First-principles data

At the HSE06+D3 level, orthorhombic mercuric oxide shows a lattice constant a of 6.651 Å, a lattice constant b of 5.715 Å, a lattice constant c of 3.624 Å, a density of 10.44 g/cm³, a mean distance to the nearest neighbour of 2.029 Å and a shortest distance from Hg to its first shell of neighbours of 2.029 Å. In the lab, it shows a = 6.612, b = 5.52, c = 3.521 Å (on the paper's own axes) and a density of 11.1 g/cm³ (montroydite, orthorhombic, 277 K). At the r2SCAN+D3(BJ) level, bismuth disulfide (BiS2) in C2/m shows a lattice constant a of 15.82 Å, a lattice constant b of 4.018 Å, a lattice constant c of 11.41 Å, a density of 6.304 g/cm³, a mean distance to the nearest neighbour of 2.431 Å and a β of the conventional cell of 127.5 °. At the r2SCAN level, Cu2GeS3 in Imm2 shows a lattice constant a of 3.746 Å, a lattice constant b of 11.10 Å, a lattice constant c of 5.277 Å, a density of 4.478 g/cm³, a mean distance to the nearest neighbour of 2.246 Å and a shortest distance from Ge to its first shell of neighbours of 2.210 Å. When Cu2GeS3 (cubic, F-43m) is measured, the density is 4.45 g/cm³ (experimental, not X-ray). According to HSE06+D3, C10H22Cl4Se2Sn in C2/c (at 2 GPa) has a lattice constant a of 8.852 Å, a lattice constant b of 11.23 Å, a lattice constant c of 16.21 Å, a density of 2.348 g/cm³, a mean distance to the nearest neighbour of 1.302 Å and a shortest distance from Cl to its first shell of neighbours of 2.391 Å. As measured, C10H22Cl4Se2Sn (C2/c) has a = 9.186, b = 11.811, c = 17.178 Å (single crystal, 120 K, single-crystal X-ray diffraction, on the paper's own axes). At the r2SCAN level, YbPd2 in Fd-3m (remark: doubtful: two programs disagree under PBEsol) shows a lattice constant a of 7.569 Å and a mean distance to the nearest neighbour of 2.830 Å. According to HSE06, Mg2RuH6 in Fm-3m (+2% uniaxial strain along [111]) has a lattice constant a of 6.603 Å, a density of 3.595 g/cm³, a mean distance to the nearest neighbour of 1.813 Å, a shortest distance from Ru to its first shell of neighbours of 1.670 Å, a longest distance from Ru to its first shell of neighbours of 1.670 Å and a mean transverse strain of -0.426 %. According to r2SCAN, hexagonal dichromium nitride has a lattice constant a of 4.763 Å, a lattice constant c of 4.383 Å, a density of 6.826 g/cm³, a mean distance to the nearest neighbour of 1.914 Å, a shortest distance from N to its first shell of neighbours of 1.908 Å and a longest distance from N to its first shell of neighbours of 1.936 Å. As measured, it has a = 4.8, c = 4.47 Å (ε, hexagonal) and a density of 6.51 g/cm³ (hexagonal, theoretical). At the r2SCAN level, Ba2SrLu4O9 in R32 (at 20 GPa) shows a lattice constant a of 5.737 Å, a lattice constant c of 23.70 Å, a density of 8.895 g/cm³, a mean distance to the nearest neighbour of 2.169 Å, a shortest distance from Ba to its first shell of neighbours of 2.605 Å and a longest distance from Ba to its first shell of neighbours of 2.722 Å. At the r2SCAN level, Ga3Al2P4Sb in R3m (-0.75% biaxial strain in the (11-20) plane) shows a lattice constant a of 3.937 Å, a lattice constant c of 48.16 Å, a density of 3.898 g/cm³, a mean distance to the nearest neighbour of 2.373 Å, a shortest distance from Ga to its first shell of neighbours of 2.339 Å and a longest distance from Ga to its first shell of neighbours of 2.622 Å. At the HSE06 level, tetragonal potassium niobate (-2% biaxial strain in the (110) plane) shows a lattice constant a of 3.942 Å, a lattice constant c of 4.051 Å, a density of 4.752 g/cm³, a mean distance to the nearest neighbour of 2.075 Å, a shortest distance from Nb to its first shell of neighbours of 1.837 Å and a longest distance from Nb to its first shell of neighbours of 2.213 Å. Measurements on unstrained KNbO3 (orthorhombic, Amm2) find a density of 4.617 g/cm³. Measurements on unstrained KNbO3 (tetragonal perovskite, P4mm) find a = 3.996, c = 4.063 Å (powder neutron diffraction). At the r2SCAN level, TaNiGa in Cmcm (-3% biaxial strain in the (010) plane) shows a lattice constant a of 3.848 Å, a lattice constant b of 11.38 Å, a lattice constant c of 3.802 Å, a density of 12.34 g/cm³, a mean distance to the nearest neighbour of 2.509 Å and a shortest distance from Ta to its first shell of neighbours of 2.579 Å. At the PBEsol level, TaMoFe4 in P-3m1 (+2.4% biaxial strain in the (0001) plane) (remark: doubtful) shows a lattice constant a of 4.768 Å, a lattice constant c of 7.566 Å, a density of 11.15 g/cm³, a mean distance to the nearest neighbour of 2.461 Å, a shortest distance from Mo to its first shell of neighbours of 2.680 Å and a longest distance from Mo to its first shell of neighbours of 2.888 Å. At the HSE06 level, Cs4Ag2PAs in Amm2 (+1.6% biaxial strain in the (100) plane) shows a lattice constant a of 6.404 Å, a lattice constant b of 11.29 Å, a lattice constant c of 8.267 Å, a density of 4.743 g/cm³, a mean distance to the nearest neighbour of 3.137 Å and a shortest distance from Cs to its first shell of neighbours of 3.786 Å. According to r2SCAN, GeSiO4 in P-421m (+0.8% biaxial strain in the (001) plane) has a lattice constant a of 4.330 Å, a lattice constant c of 5.537 Å, a density of 5.271 g/cm³, a mean distance to the nearest neighbour of 1.789 Å, a shortest distance from O to its first shell of neighbours of 1.772 Å and a longest distance from O to its first shell of neighbours of 1.905 Å. According to HSE06, In3AsS3 in Cm (-2.25% biaxial strain in the (010) plane) has a lattice constant a of 13.50 Å, a lattice constant b of 4.118 Å, a lattice constant c of 6.997 Å, a density of 4.470 g/cm³, a mean distance to the nearest neighbour of 2.458 Å and a shortest distance from As to its first shell of neighbours of 2.572 Å. At the HSE06 level, Ru2Ge3 in R-3c shows a lattice constant a of 5.554 Å, a lattice constant c of 18.78 Å, a density of 8.343 g/cm³, a mean distance to the nearest neighbour of 2.396 Å, a shortest distance from Ge to its first shell of neighbours of 2.396 Å and a longest distance from Ge to its first shell of neighbours of 2.504 Å. When Ru2Ge3 (orthorhombic Ru2Ge3 type, Pbcn) is measured, the density is 9.23 g/cm³ (X-ray density). At the r2SCAN level, Ni2CuSn4 in R-3m (+1% biaxial strain in the (0001) plane) shows a lattice constant a of 4.221 Å, a lattice constant c of 25.72 Å, a density of 8.230 g/cm³, a mean distance to the nearest neighbour of 2.580 Å, a shortest distance from Cu to its first shell of neighbours of 2.484 Å and a longest distance from Cu to its first shell of neighbours of 2.766 Å. At the HSE06+D3 level, As2SSe2 in R-3m shows a lattice constant a of 3.689 Å, a lattice constant c of 27.85 Å, a density of 5.159 g/cm³, a mean distance to the nearest neighbour of 2.601 Å, a shortest distance from Se to its first shell of neighbours of 2.582 Å and a longest distance from Se to its first shell of neighbours of 2.582 Å. At the HSE06 level, MgCd5Te6 in C222 shows a lattice constant a of 6.542 Å, a lattice constant b of 19.64 Å, a lattice constant c of 6.547 Å, a density of 5.339 g/cm³ and a mean distance to the nearest neighbour of 2.822 Å. According to PBEsol, CsPrCdSe3 in Cmcm (-2% biaxial strain in the (001) plane) has a lattice constant a of 4.249 Å, a lattice constant b of 15.46 Å, a lattice constant c of 11.28 Å, a density of 5.587 g/cm³, a mean distance to the nearest neighbour of 2.813 Å and a shortest distance from Se to its first shell of neighbours of 2.592 Å. When CsPrCdSe3 (Cmcm) is measured, a = 4.356, b = 15.747, c = 11.348 Å (153 K, diffraction, on the paper's own axes). When unstrained CsPrCdSe3 (orthorhombic, Cmcm) is measured, the density is 5.318 g/cm³ (153 K, calculated from X-ray cell). According to r2SCAN, Hf5Zn3 in P4/mmm (-2% biaxial strain in the (001) plane) has a lattice constant a of 3.164 Å, a lattice constant c of 14.99 Å, a density of 12.05 g/cm³, a mean distance to the nearest neighbour of 2.872 Å, a shortest distance from Zn to its first shell of neighbours of 2.846 Å and a longest distance from Zn to its first shell of neighbours of 3.164 Å. At the PBEsol level, NpCl3 in P63/m shows a lattice constant a of 7.284 Å, a lattice constant c of 4.194 Å, a density of 5.917 g/cm³ and a mean distance to the nearest neighbour of 2.850 Å. In the lab, NpCl3 (P63/m) shows a = 7.42, c = 4.282 Å (hexagonal) and a density of 5.6 g/cm³ (298 K). At the r2SCAN level, NiTi austenite (at 16 GPa) shows a lattice constant a of 2.912 Å, a density of 7.165 g/cm³, a mean distance to the nearest neighbour of 2.522 Å, a shortest distance from Ti to its first shell of neighbours of 2.522 Å, a longest distance from Ti to its first shell of neighbours of 2.522 Å and a change in volume of -7.544 %. In experiments on NiTi (CsCl type (B2), Pm-3m) at ambient pressure, a = 3.013 Å. In experiments on NiTi (austenite, Pm-3m) at ambient pressure, the density is 6.45 g/cm³. According to PBEsol, Ti3Ni in Pm-3n has a lattice constant a of 4.872 Å, a density of 5.808 g/cm³ and a mean distance to the nearest neighbour of 2.508 Å.